Simulation summary

When CaAl₄O₇ (calcium aluminum oxide) (No. 15) is calculated with hybrid DFT (HSE06), the theoretical min. direct gap is 5.83 eV.

When TiSn2O4 (P42/mbc) is calculated with HSEsol, the V/N is 14.9 A^3/atom.

We ran linear response in r²SCAN on Mg2Rh5SiB2 (P4/mbm) and found that its electron-phonon coupling constant λ is 0.12.

We ran DFT (r2SCAN) on the Pt-Au compound Pt₃Au (No. 166) and found that its shear elastic modulus is 48 GPa and its Young's modulus of elasticity is 136 GPa.

We ran r²SCANh on erbium aluminum garnet (Al₅Er₃O₁₂) (remark: 4f moments left out) and found that its magnetization M is 0.00 μB/atom.

We ran r²SCAN with the gap of HSE06, with independent particles on orthorhombic ZnSiN2 (Pna21) and found that its maximum refractive index over all polarization directions at a wavelength of 633 nm is 2.15.

When Tb₂PtAl₆Si₄ (terbium platinum aluminum silicide) (No. 166) is calculated with DFT (r2SCAN), the V/N is 19.5 A^3/atom. In experiments on it, the volume is 19.55 Å³/atom (293 K, diffraction).

When Ga₂VO₄ (gallium vanadium oxide) (No. 74) is calculated with r²SCAN+U, the MFP above which phonons contribute half of κL at 300 K from the Boltzmann transport equation with r²SCAN+U is 118.4 nm and the Γ_4ph/Γ_total of heat-carrying phonons (r²SCAN+U, T = 300 K) is 3 %.

We ran r²SCANh on RbLuZnSe₃ (rubidium lutetium zinc selenide) (No. 63) and found that its V/N is 28.0 A^3/atom.

We ran HSE06 with spin-orbit coupling on CuHg₂AlSe₄ (copper mercury aluminum selenide) (No. 121) and found that its difference between the direct and fundamental band gaps (HSE06+SOC) is 0.00 eV and its SOC-induced band gap narrowing (HSE06) is 0.09 eV.

We ran phonons at Γ and the response to a field (r²SCAN) on ZnIn₂Te₄ (zinc indium telluride) (No. 82) (temperature: 600, bands: hse06, carriers: holes, doping: 19) and found that its static dielectric constant εs (AMSET input) is 11.6 and its effective polar optical phonon energy ħω_po is 20 meV.

When AsS2 (P21) is calculated with AMSET without the carriers' screening of phonons (r²SCAN's bands fitted to HSE06's, with spin-orbit coupling), the fraction of hole scattering due to polar phonons in the pure crystal at 600 K is 96 %, the thermoelectric power factor (PF) anisotropy ratio, best/worst axis, with hole doping optimized for the best axis (AMSET, T = 600 K) is 6.3, the p-type PF_max (AMSET, best axis, 600 K) is 9.1 μW/(cm K²), the hole conductivity σp from AMSET (10¹⁹ holes/cm³, 600 K) is 12 S/cm and the AMSET-calculated mobility at 600 K for a hole concentration of 10¹⁹ cm⁻³ is 7 cm²/(V s).

When the K-Sr compound KSr₈ (No. 139) is calculated with DFT (r2SCAN), the theoretical band gap is 0.00 eV.

When the (211) face of Nb-Co compound Nb₂Co (No. 140) (spin-restricted) is calculated with DFT (r2SCAN), the work function Φ is 4.27 eV.

When Ga2TiO5 (P21/c) (no spin) is calculated with DFT (r2SCAN), the density ρ is 5.15 g/cm3 and the E_coh per atom is 5.47 eV/atom.

When TaCoB₂ (tantalum cobalt boride) (No. 62) is calculated with r²SCAN, from the optical spectrum, the plasma frequency ωp of the free electrons is 2.07 eV.